First-principles data

When the Ta5W2 (0001) surface in #166 (6.5 Å film) is calculated with r2SCAN meta-GGA, the surface energy is 3.53 J/m².
We ran r2SCAN meta-GGA on the (010) surface of Ti2NbMo3 in Amm2 (6.5 Å film) and found that its density of states within about 0.2 eV of the Fermi level is 1.262 states/eV per atom.
When Mn substituting for Ti (site 2 of 2) in Ti2Ir3Rh3 in #187 (1 in 6) is calculated with r2SCAN meta-GGA, the substitution energy is 1.89 eV.
We ran GGA-PBEsol on NbCo2 in #63 and found that its volume is 12.3 Å³ per atom. When NbCo2 (Fd-3m) is measured, the volume is 12.95 Å³/atom (diffraction).
We ran GGA-PBEsol on a neutral O vacancy (3-fold site) in Ca5Bi3O12 in #189 (40-atom cell) and found that its density of states within about 0.4 eV of the Fermi level is 0.130 states/eV per atom.
We ran vdW-DF3-opt1 on TaCu2 in #191 and found that its density of states within about 0.2 eV of the Fermi level is 0.329 states/eV per atom and its mean Fermi velocity is 5.400 10⁵ m/s.
When the WPt2Cu (110) surface in #123 (3.9 Å film) is calculated with DFT-LDA, the density of states within about 0.2 eV of the Fermi level is 0.865 states/eV per atom.
When a neutral As vacancy (site 1 of 7) in In4Ga2AlAs7 in #8 (42-atom cell) is calculated with HSE06 hybrid DFT, the calculated widest gap near the Fermi level is 0.200 eV and the calculated gap between filled and empty levels is 0.000 eV.